Na2AcBiSe4 in P2/m
functional: MACE-MPA-0 (machine-learned potential)
volume per atom: 29.3 Å3/atom

ordered Ga0.8Al0.2P0.2As0.8 in R3m
functional: DFT-r2SCAN
volume per atom: 22.3 Å3/atom

rubidium lutetium telluride RbLuTe2 in R-3m
functional: DFT-PBEsol
volume per atom: 34.8 Å3/atom

ordered Sn0.5Ge0.25Si0.25 in C2, uniaxial strain ∥ [100]: -1.2%
functional: DFT-PBEsol
volume per atom: 27.2 Å3/atom

Sn2Bi2Te2S3 in Cm
functional: N12
volume per atom: 31.0 Å3/atom

PtSSe in C2/m
functional: HSE06+D3(BJ)
volume per atom: 20.0 Å3/atom

B6N5As in Pmm2
functional: SevenNet-0 (machine-learned potential)
volume per atom: 7.0 Å3/atom

ZrNi4Ag in F-43m, +2.4% biaxial strain in the (001) plane
functional: DFT-PBEsol
volume per atom: 13.1 Å3/atom

NiAs-type PdTe
functional: HSE12
volume per atom: 21.2 Å3/atom
measured: volume 21.17 Å³/atom (diffraction)

copper zirconium selenide CuZrSe2 in P-3m1
functional: r2SCAN+D3(BJ)
volume per atom: 18.8 Å3/atom

Z phase (TaCrN)
functional: DFT-r2SCAN
volume per atom: 11.0 Å3/atom

GaAl2PAs2 in P3m1, at 2 GPa
functional: GFN1-xTB (tight binding)
volume per atom: 21.5 Å3/atom